Calculated properties

DFT-LDA predicts that TiSrF₆ [R-3m, #166] (keeping the SrCrF₆ lattice) has a single-crystal elastic constant C33 of 244.1 GPa, a single-crystal elastic constant C44 of 33.50 GPa, a ν_VRH of 0.328, a polycrystalline longitudinal sound velocity of 6.228 km s⁻¹, a polycrystalline shear wave velocity of 3.154 km s⁻¹ and a Debye temperature from elastic constants of 466.5 K. DFT (PBEsol) predicts that Cs₂N₃Br [P4/mbm, #127] has a single-crystal elastic constant C33 of 28.35 GPa, a single-crystal elastic constant C44 of 8.08 GPa, a ν_VRH of 0.270, a polycrystalline longitudinal sound velocity of 2.648 km s⁻¹, a polycrystalline shear wave velocity of 1.486 km s⁻¹ and a Debye temperature from elastic constants of 164.7 K. DFT (PBEsol) predicts that BiPbRb [P6₃mc, #186] (keeping the RbSnBi lattice) has a single-crystal elastic constant C33 of 29.46 GPa, a single-crystal elastic constant C44 of 12.62 GPa, a ν_VRH of 0.289, a polycrystalline longitudinal sound velocity of 2.303 km s⁻¹, a polycrystalline shear wave velocity of 1.254 km s⁻¹ and a Debye temperature from elastic constants of 121.9 K. r2SCAN+rVV10 predicts that ZrTaSTe₃ [P3m1, #156] has a single-crystal elastic constant C33 of 38.95 GPa, a single-crystal elastic constant C44 of 14.44 GPa and a ν_VRH of 0.224. DFT (r2SCAN) predicts that In₈CoSc₂ [P4/mmm, #123] has a single-crystal elastic constant C33 of 123.4 GPa, a single-crystal elastic constant C44 of 26.39 GPa, a ν_VRH of 0.309, a polycrystalline longitudinal sound velocity of 3.941 km s⁻¹, a polycrystalline shear wave velocity of 2.072 km s⁻¹ and a Debye temperature from elastic constants of 247.9 K. DFT (r2SCAN) predicts that BiLa₂As [P4/mmm, #123] has a single-crystal elastic constant C33 of 138.9 GPa, a single-crystal elastic constant C44 of 25.40 GPa, a ν_VRH of 0.246, a polycrystalline longitudinal sound velocity of 3.919 km s⁻¹, a polycrystalline shear wave velocity of 2.274 km s⁻¹ and a Debye temperature from elastic constants of 233.3 K. DFT (PBEsol) predicts that Cu₃Rh₂Mo₃ [R32, #155] has a single-crystal elastic constant C33 of 329.9 GPa, a single-crystal elastic constant C44 of 71.99 GPa, a ν_VRH of 0.338, a polycrystalline longitudinal sound velocity of 5.678 km s⁻¹, a polycrystalline shear wave velocity of 2.811 km s⁻¹ and a Debye temperature from elastic constants of 393.0 K. DFT (PBEsol) gives Cs2ScBr5 [P4/mmm] a single-crystal elastic constant C33 of 44.86 GPa, a single-crystal elastic constant C44 of 4.85 GPa, a ν_VRH of 0.266, a polycrystalline longitudinal sound velocity of 2.260 km s⁻¹, a polycrystalline shear wave velocity of 1.275 km s⁻¹ and a Debye temperature from elastic constants of 124.6 K. hybrid DFT (HSE06) gives LaYSbAs [R3m] a single-crystal elastic constant C33 of 108.1 GPa, a single-crystal elastic constant C44 of 55.29 GPa, a ν_VRH of 0.242, a polycrystalline longitudinal sound velocity of 4.513 km s⁻¹, a polycrystalline shear wave velocity of 2.633 km s⁻¹ and a Debye temperature from elastic constants of 281.4 K. DFT (r2SCAN) gives RuIn3 [P42/mnm] a single-crystal elastic constant C33 of 121.9 GPa, a single-crystal elastic constant C44 of 65.84 GPa, a ν_VRH of 0.261, a polycrystalline longitudinal sound velocity of 4.492 km s⁻¹, a polycrystalline shear wave velocity of 2.554 km s⁻¹ and a Debye temperature from elastic constants of 299.5 K. In the lab, it shows a Debye temperature of 258 K (single crystal, calorimetric, specific heat). DFT (r2SCAN) predicts that GaIn₄As₅ [I-4, #82] (keeping the In₄GaP₅ lattice) has a single-crystal elastic constant C33 of 121.2 GPa, a single-crystal elastic constant C44 of 43.90 GPa, a ν_VRH of 0.349, a polycrystalline longitudinal sound velocity of 4.735 km s⁻¹, a polycrystalline shear wave velocity of 2.278 km s⁻¹ and a Debye temperature from elastic constants of 262.3 K. DFT (PBEsol) predicts that MoAgLiO₄ [I-4, #82] has a single-crystal elastic constant C33 of 62.05 GPa, a single-crystal elastic constant C44 of 13.52 GPa, a ν_VRH of 0.384, a polycrystalline longitudinal sound velocity of 3.517 km s⁻¹, a polycrystalline shear wave velocity of 1.527 km s⁻¹ and a Debye temperature from elastic constants of 206.5 K. DFT (r2SCAN) gives Ba4HgPb2 [R-3m] a single-crystal elastic constant C33 of 40.64 GPa, a single-crystal elastic constant C44 of 14.60 GPa, a ν_VRH of 0.245, a polycrystalline longitudinal sound velocity of 2.571 km s⁻¹, a polycrystalline shear wave velocity of 1.495 km s⁻¹ and a Debye temperature from elastic constants of 140.3 K. DFT (PBEsol) gives FeLaMg₂Ba [P4/mmm, #123] a single-crystal elastic constant C33 of 123.0 GPa, a single-crystal elastic constant C44 of 24.00 GPa, a ν_VRH of 0.250, a polycrystalline longitudinal sound velocity of 3.843 km s⁻¹, a polycrystalline shear wave velocity of 2.220 km s⁻¹ and a Debye temperature from elastic constants of 243.7 K. r2SCAN+D3(BJ) predicts that SiSe₂ [P-3m1, #164] (keeping the SiS₂ lattice) has a single-crystal elastic constant C33 of 106.8 GPa, a single-crystal elastic constant C44 of 19.40 GPa and a ν_VRH of 0.277. DFT (PBEsol) gives Al₄Pt₃Ru [P4/mmm, #123] a single-crystal elastic constant C33 of 243.9 GPa, a single-crystal elastic constant C44 of 99.36 GPa, a ν_VRH of 0.335, a polycrystalline longitudinal sound velocity of 5.149 km s⁻¹, a polycrystalline shear wave velocity of 2.567 km s⁻¹ and a Debye temperature from elastic constants of 356.2 K. DFT (r2SCAN) predicts that VGe₂ [P6₂22, #180] has a single-crystal elastic constant C33 of 369.4 GPa, a single-crystal elastic constant C44 of 111.6 GPa, a ν_VRH of 0.192, a polycrystalline longitudinal sound velocity of 6.310 km s⁻¹, a polycrystalline shear wave velocity of 3.897 km s⁻¹ and a Debye temperature from elastic constants of 525.8 K. DFT (PBEsol) gives Ti₂Te [P6₃/mmc, #194] a single-crystal elastic constant C33 of 226.1 GPa, a single-crystal elastic constant C44 of 78.05 GPa, a ν_VRH of 0.252, a polycrystalline longitudinal sound velocity of 5.409 km s⁻¹, a polycrystalline shear wave velocity of 3.114 km s⁻¹ and a Debye temperature from elastic constants of 383.1 K. hybrid DFT (HSE06) predicts that AlCoMg₂ [P6₃/mmc, #194] (keeping the Mg₂PtAl lattice) has a single-crystal elastic constant C33 of 60.29 GPa, a single-crystal elastic constant C44 of 34.43 GPa, a ν_VRH of 0.306, a polycrystalline longitudinal sound velocity of 5.292 km s⁻¹, a polycrystalline shear wave velocity of 2.799 km s⁻¹ and a Debye temperature from elastic constants of 357.4 K. DFT (PBEsol) predicts that Al₂La₄O [I4/mmm, #139] has a single-crystal elastic constant C33 of 70.95 GPa, a single-crystal elastic constant C44 of 2.69 GPa, a ν_VRH of 0.391, a polycrystalline longitudinal sound velocity of 3.698 km s⁻¹, a polycrystalline shear wave velocity of 1.567 km s⁻¹ and a Debye temperature from elastic constants of 175.1 K. optPBE-vdW predicts that AuIr₅ [P4/mmm, #123] has a single-crystal elastic constant C33 of 376.2 GPa, a single-crystal elastic constant C44 of 119.0 GPa, a ν_VRH of 0.299, a polycrystalline longitudinal sound velocity of 4.608 km s⁻¹, a polycrystalline shear wave velocity of 2.468 km s⁻¹ and a Debye temperature from elastic constants of 330.6 K. DFT (PBEsol) gives K₂GeBr₆ [I4/m, #87] (keeping the K₂GeCl₆ lattice) a single-crystal elastic constant C33 of 55.75 GPa, a single-crystal elastic constant C44 of 9.74 GPa and a ν_VRH of 0.394. DFT (PBEsol) predicts that Nb₂Ti₂C₃ [R-3m, #166] has a single-crystal elastic constant C33 of 334.2 GPa, a single-crystal elastic constant C44 of 50.47 GPa, a ν_VRH of 0.304, a polycrystalline longitudinal sound velocity of 7.302 km s⁻¹, a polycrystalline shear wave velocity of 3.876 km s⁻¹ and a Debye temperature from elastic constants of 566.8 K. DFT (PBEsol) predicts that Cs2PbCl5Br [I4mm] has a single-crystal elastic constant C33 of 16.78 GPa, a single-crystal elastic constant C44 of 7.72 GPa, a ν_VRH of 0.274, a polycrystalline longitudinal sound velocity of 2.155 km s⁻¹, a polycrystalline shear wave velocity of 1.203 km s⁻¹ and a Debye temperature from elastic constants of 125.5 K. DFT (r2SCAN) gives Fr₃HBr₂ [P-3m1, #164] (keeping the Fr₃HCl₂ lattice) a single-crystal elastic constant C33 of 19.91 GPa, a single-crystal elastic constant C44 of 13.31 GPa, a ν_VRH of 0.333, a polycrystalline longitudinal sound velocity of 2.036 km s⁻¹, a polycrystalline shear wave velocity of 1.019 km s⁻¹ and a Debye temperature from elastic constants of 97.69 K. DFT (PBEsol) gives Al₃AgNiPtZr₃ [P-6, #174] a single-crystal elastic constant C33 of 165.6 GPa, a single-crystal elastic constant C44 of 91.28 GPa, a ν_VRH of 0.336, a polycrystalline longitudinal sound velocity of 5.279 km s⁻¹, a polycrystalline shear wave velocity of 2.624 km s⁻¹ and a Debye temperature from elastic constants of 340.3 K. DFT (PBEsol) predicts that Li₃AuCa [I4mm, #107] has a single-crystal elastic constant C33 of 26.53 GPa, a single-crystal elastic constant C44 of 9.55 GPa, a ν_VRH of 0.301, a polycrystalline longitudinal sound velocity of 3.052 km s⁻¹, a polycrystalline shear wave velocity of 1.630 km s⁻¹ and a Debye temperature from elastic constants of 193.0 K. DFT (PBEsol) predicts that Pd₅GeP [P4/mmm, #123] has a single-crystal elastic constant C33 of 264.1 GPa, a single-crystal elastic constant C44 of 51.48 GPa, a ν_VRH of 0.366, a polycrystalline longitudinal sound velocity of 5.054 km s⁻¹, a polycrystalline shear wave velocity of 2.321 km s⁻¹ and a Debye temperature from elastic constants of 318.7 K. DFT (PBEsol) predicts that GaAu₂CoSc₄ [R-3m, #166] has a single-crystal elastic constant C33 of 193.3 GPa, a single-crystal elastic constant C44 of 34.09 GPa, a ν_VRH of 0.349, a polycrystalline longitudinal sound velocity of 4.439 km s⁻¹, a polycrystalline shear wave velocity of 2.137 km s⁻¹ and a Debye temperature from elastic constants of 274.2 K. DFT-LDA predicts that SnS2 [R-3m] has a single-crystal elastic constant C33 of 32.57 GPa, a single-crystal elastic constant C44 of 14.29 GPa and a ν_VRH of 0.240. DFT (r2SCAN) predicts that Tl₂Pt₃SeS [R3m, #160] (remark: doubtful: it relaxed to a cell whose proportions differ from the given one's by over 8%) has a single-crystal elastic constant C33 of 15.29 GPa, a single-crystal elastic constant C44 of 18.89 GPa, a ν_VRH of 0.370, a polycrystalline longitudinal sound velocity of 1.938 km s⁻¹, a polycrystalline shear wave velocity of 0.879 km s⁻¹ and a Debye temperature from elastic constants of 105.1 K. DFT (r2SCAN) gives Al₅RhRu₅Nb [I-4m2, #119] a single-crystal elastic constant C33 of 393.6 GPa, a single-crystal elastic constant C44 of 117.4 GPa, a ν_VRH of 0.272, a polycrystalline longitudinal sound velocity of 6.787 km s⁻¹, a polycrystalline shear wave velocity of 3.799 km s⁻¹ and a Debye temperature from elastic constants of 526.5 K.